First-principles data

YV2Ga2 (#139) was studied in SevenNet-0 (machine-learned potential), where its c11 equals 85.45 GPa, its c12 equals 86.81 GPa, its c13 equals 84.29 GPa, its c33 equals 179.7 GPa and its c44 equals 30.61 GPa. Within LDA, In3GaS3Se3 (R3) is found to have an atomic volume of 22.2 Å³ per atom. Within r²SCAN+D4, Cs2K3NaH4F2 (#5) (remark: without LO-TO splitting) is found to have a highest optical phonon frequency at Γ of 902 cm^-1. TaPt2S3Te2Se (#8) was studied in r²SCAN+D3(BJ)+SOC (remark: doubtful: it includes the strain energy of another functional's geometry), where its mixing enthalpy with respect to Cm TaPt2S3Se3 and Cm TaPt2S3Te3 equals -13.39 meV/atom. In experiments on unstrained Sr2VO4 (I4/mmm), the volume is 13.22 Å³/atom (diffraction). Within r2SCAN, layered perovskite Sr2VO4 (+0.8% biaxial strain in the (100) plane) is found to have an atomic volume of 13.2 Å³ per atom. wurtzite-derived Mg2PN3 (+1% uniaxial strain along [001]) was studied in r2SCAN, where its ε(0) equals 9.2. Within PBEsol+SOC, ScAgZnAl (#216) (remark: without LO-TO splitting) is found to have a highest optical phonon frequency at Γ of 241 cm^-1. Mg2Zn2Se3S (C2) was studied in DD-RSH-CAM, where its calculated bandgap equals 3.85 eV. Within PBEsol, BaSr3Ca2S6 (#8) is found to have an ε(0) of 12.3. Within optB88-vdW, TiMo2Pt (#40) is found to have a calculated bandgap of 0.00 eV. Within TM, ε-Ag3Sn (+1.5% uniaxial strain along [010], other dimensions held) is found to have an electronic DOS in a window of about ±0.2 eV centered on the Fermi energy of 0.253 states/eV per atom. HIrS2 (R3m) was studied in r2SCAN, where its cell length a equals 3.627 angstrom, its unit-cell edge length c equals 17.62 angstrom, its theoretical density equals 6.383 g/cc and its mean nearest-neighbour distance equals 1.838 angstrom. Within LDA+SOC, NiCo2GeSi2 (P4mm) is found to have a magnetization M of 0.05 μB/atom. Within PBEsol, BaHfN2 (#129) is found to have a bulk modulus K of 115 GPa. Within TM, VPd2Au (#123) (-0.75% uniaxial strain along [100]) is found to have an atomic volume of 14.8 Å³ per atom. Experiment gives CdSe (P63mc) a = 4.3, c = 7.007 Å (wurtzite) and a density of 5.74 g/cm³ (300 K). Within r2SCAN, wurtzite CdSe (P63mc) is found to have a cell length a of 4.343 angstrom, a unit-cell edge length c of 7.084 angstrom, a theoretical density of 5.492 g/cc, a mean nearest-neighbour distance of 2.657 angstrom, a shortest Se nearest-neighbour distance of 2.657 angstrom and a maximum first-shell Se–neighbour separation r_max of 2.663 angstrom.